Computed values

With r²SCAN, we obtain for GaReSi (P3_212, No. 153) a magnetic moment of 0.0 μB per atom.
With HSE, we obtain for HfNaRbF6 (P4/nmm, No. 129) a calculated band gap of 9.4 eV.
Calculations on Tl2GeF6 (P-3m1) with HSE yield a calculated least direct gap of 6.28 eV, a density of 6.41 g/cm³ and an energy above competing phases of 5 meV/atom.
Calculations on ZrSiO4 (I41/amd) with DD-r²SCANH with spin-orbit coupling yield an excess of the least direct gap over the band gap by DD-r2SCANH of 0.29 eV.
With r²SCAN+D4, we obtain for NiAs-type rhodium monotelluride a volume of 20 Å³ per atom. When RhTe (P63/mmc) is measured, the volume is 19.51 Å³/atom (diffraction).
With GGA-PBE, we obtain for TaYCa2O6 (P2_1/c, No. 14) a magnetic moment of 0.0 μB per atom.
With r²SCAN+rVV10, we obtain for KSeH (P21/m) a magnetic moment of 0.0 μB per atom.
Calculations on KUVO6 (Cmme) with r²SCAN yield a density of 3.94 g/cm³, an energy above competing phases of 48 meV/atom and a cohesive energy of 5.99 eV/atom.
Calculations on Cd2AuCsP2 (C2/m, No. 12) with r²SCAN+rVV10 yield a formation energy of -0.3 eV per atom.
Calculations on WNpUB6 (Pbam, No. 55) with r²SCAN yield a largest atomic moment of 2.36 μB, a magnetisation of 0.00 T, a size of the spin polarisation at Fermi level of 0.0 % and a lead of parallel spins over the best other order of -63 meV per magnetic atom.
With r²SCAN, we obtain for AlFe3TiSc (P6_3mc, No. 186) a density of 5.53 g/cm³, an energy above competing phases of 39 meV/atom, a cohesive energy of 4.64 eV/atom and a states at Fermi level of 0.85 per eV per atom.
With r²SCAN+rVV10, we obtain for KSb2 (C2/m, No. 12) a magnetic moment of 0.0 μB per atom.
With r²SCAN+U+rVV10, we obtain for FeAgRb2Cl6 (R3m, No. 160) a volume of 26 Å³ per atom.
With r²SCAN+U, we obtain for Na2NiFe2O5 (C2/m) a magnetic moment of 0.0 μB per atom.
Calculations on InN3 (R-3m, No. 166) with r²SCAN yield a formation energy of 0.5 eV per atom.
Calculations on WTl4O5 (Cc, No. 9) with HSE yield a calculated least direct gap of 2.96 eV.
Calculations on TaBaS3 (P6_3/mmc, No. 194) with r²SCAN yield a volume of 24 Å³ per atom. Experimentally, it has a volume of 23.31 Å³/atom (diffraction).
Calculations on TaMoC (P21212) (no spin) with r²SCAN yield a density of 12.26 g/cm³, a cohesive energy of 7.49 eV/atom and a states at Fermi level of 0.36 per eV per atom.
Calculations on MgScSi (P-62m, No. 189) with r²SCAN yield a largest atomic moment of 0.39 μB, a magnetisation of 0.18 T and a size of the spin polarisation at Fermi level of 11 %.
Calculations on Bi2CaO4Br (P4/mmm, No. 123) with r²SCAN yield a formation energy of -1.7 eV per atom.
With r²SCAN+rVV10, we obtain for EuLiSb (P6_3/mmc, No. 194) a largest atomic moment of 6.91 μB, a magnetisation of 1.05 T, a size of the spin polarisation at Fermi level of 100 % and a lead of parallel spins over the best other order of 12 meV per magnetic atom.
With r²SCAN+rVV10, we obtain for Heusler AlNbCo2 (Fm-3m, No. 225) a formation energy of -0.5 eV per atom.
With r²SCAN, we obtain for LaF3 (P63/mmc) a bulk modulus of 122 GPa. Experiment gives LaF3 (phase not stated) a bulk modulus of 160.5 GPa (high-pressure phase).
Calculations on InLuBaBr6 (P-31c, No. 163) with GGA-PBE yield a volume of 40 Å³ per atom.